Simulation summary

[rSCAN] (101) Rb2TeBr6 surface (I4/m), film thickness 18.6 Å (remark: doubtful: it includes the strain energy of another functional's geometry): specific surface energy = 0.06 J/m^2
[DFT (r2SCAN)] (001) TaNb2 surface (I4/mmm), film thickness 19.7 Å: nearest-neighbor distance averaged over all atoms = 2.823 Å, distance between the top and bottom atomic planes of the slab = 17.87 Å, minimum nearest-neighbour distance = 2.758 Å
[r²SCAN+D4] (001) LiCdBO3 surface (P-1), film thickness 5.5 Å: valence band maximum below the vacuum level = 6.16 eV
[BEEF-vdW] (110) Hf5Ru4Co surface (P4/mmm), film thickness 9.1 Å: electronic density of states near the Fermi level (within about 0.2 eV) = 0.551 states/eV per atom
[DFT-LDA] CmPd3, (111) film, t ≈ 7 Å, Pb replacing the outermost Cm atoms (remark: doubtful): electronic density of states near the Fermi level (within about 0.2 eV) = 0.444 states/eV per atom
[SCAN+rVV10] Cs2CdGeS3O (P1) (remark: doubtful: it includes the strain energy of another functional's geometry): enthalpy of mixing ΔH_mix from the I-4 end members Cs2CdGeO4 and Cs2CdGeS4 = 11.19 meV/atom
[hybrid DFT (HSE06)] SrSc2O4 (Fd-3m), Sn substituting for Sc, 1 in 8: calculated widest band gap in the vicinity of the Fermi level = 3.499 eV, calculated gap between the highest occupied and lowest unoccupied levels = 0.000 eV
[AM05] Mg2ZrTiN4 (P2/m), Si substituting for N (next to 3 Mg, 1 Ti and 2 Zr), 1 in 16 (remark: doubtful: it includes the strain energy of another functional's geometry): substitution energy = 7.09 eV
[rVV10] NbSn3S7Se (P3m1), Ga substituting for Sn (site 3 of 3), 1 in 9: substitution energy = 0.54 eV
[r²SCAN+D3(BJ)] ScTiN (Pnma), (100) surface, 5.3 Å film (remark: doubtful: the cells may differ in a second way, such as a distortion that only some of them made, so their differences needn't come from the stated change): electronic density of states near the Fermi level (within about 0.2 eV) = 0.850 states/eV per atom
[DFT (PBEsol)] CrRh5 (Cmmm): electronic density of states near the Fermi level (within about 0.2 eV) = 0.975 states/eV per atom, spin polarisation in the vicinity of the Fermi level = 21.99 %, Hill shear modulus = 173.8 GPa, polycrystalline Young's modulus (Hill) = 432.5 GPa, largest local spin magnetic moment μ_spin = 1.270 Bohr magnetons, Poisson's ratio (Hill) = 0.244
[MACE-MPA-0 (machine-learned potential)] wurtzite ZnO, Hf incorporated on the Zn sublattice (Hf_Zn), 1/18 substitution: substitution energy = -2.62 eV
[RS-DDH] MgZn3S4 (Cm), Ga substituting for Zn (site 1 of 3), 1 in 12 (remark: doubtful): cell spin magnetic moment = 0.500 Bohr magnetons, largest local spin magnetic moment μ_spin = 0.141 Bohr magnetons
[DFT (r2SCAN)] (101) Ti5Ru4Al surface (P4/mmm), film thickness 12.0 Å: electronic density of states near the Fermi level (within about 0.2 eV) = 0.561 states/eV per atom
[DFT (r2SCAN)] K3Ba6Bi2SbO3 (C2/m): hole effective mass (harmonic mean over directions) = 0.204 mₑ, enthalpy of mixing ΔH_mix from the P4/mmm end members KBa2BiO and KBa2SbO = 0.281 meV/atom
[r²SCAN+rVV10] NiCu2Sn4 (R-3m): heat of formation = -0.03 eV per atom
[DFT (r2SCAN)] V5W4Cr (P4/mmm), (110) surface, 8.5 Å film: electronic density of states near the Fermi level (within about 0.2 eV) = 0.896 states/eV per atom
[N12] (010) Ag5Cu surface (Cm), film thickness 8.5 Å (remark: doubtful: it includes the strain energy of another functional's geometry): specific surface energy = 1.06 J/m^2
[hybrid DFT (HSE06)] Ni6Ag2SnPb11 (Pm): calculated bandgap energy = 0.00 eV
[hybrid DFT (HSE06)] AgInTe2 (Pna21): cell volume per atom = 34.2 Å³/atom; vs experiment: AgInTe2 (I-42d): volume 33.02 Å³/atom (diffraction)
[DFT (r2SCAN)] ThIrSi3 (I4mm), (001) biaxial strain ε∥ = -2%, ordered-cell indexing: electronic density of states near the Fermi level (within about 0.4 eV) = 0.348 states/eV per atom
[DFT (r2SCAN)] FeIr4Al3 (P4/mmm): unit-cell edge length a = 4.246 Å, lattice parameter c = 5.978 Å
[DFT-LDA] In2AlTe4 (I-42m), Zn incorporated on the In sublattice (Zn_In), 1/8 substitution: electronic density of states near the Fermi level (within about 0.4 eV) = 0.345 states/eV per atom
[HISS+SOC] (100) MgCd2Hg2S5 surface (I-4m2), film thickness 8.3 Å: calculated smallest direct gap = 2.681 eV
[PET-MAD-S 1.6 (machine-learned potential)] Pt2Pd9Cu (P4/mmm): heat of formation = -0.05 eV per atom
[DFT-LDA] Cs2SbOF5 (I4mm), neutral F vacancy (V_F) (3-fold site), periodic cell with 36 atoms: cell spin magnetic moment = 1 Bohr magnetons, largest local spin magnetic moment μ_spin = 0.449 Bohr magnetons
[DFT (PBEsol)] Ir2Pt (Cmcm): electronic density of states near the Fermi level (within about 0.4 eV) = 1.168 states/eV per atom
[DFT-LDA] B33 HfPt (Cmcm): electronic density of states near the Fermi level (within about 0.4 eV) = 0.498 states/eV per atom
[r²SCAN+rVV10] (10-11) RaAs2O6 surface (P-31m), film thickness 7.0 Å: specific surface energy = 0.54 J/m^2
[hybrid DFT (HSE06)] Mg3CdSeTe3 (Amm2): cell volume per atom = 32.2 Å³/atom
[optB88-vdW] PdBiSe (P2_13): electronic density of states near the Fermi level (within about 0.4 eV) = 0.427 states/eV per atom
[HSE06+D3] SbSeCl (R-3m), sheet, 2-layer stack: electron affinity (EA) = 4.39 eV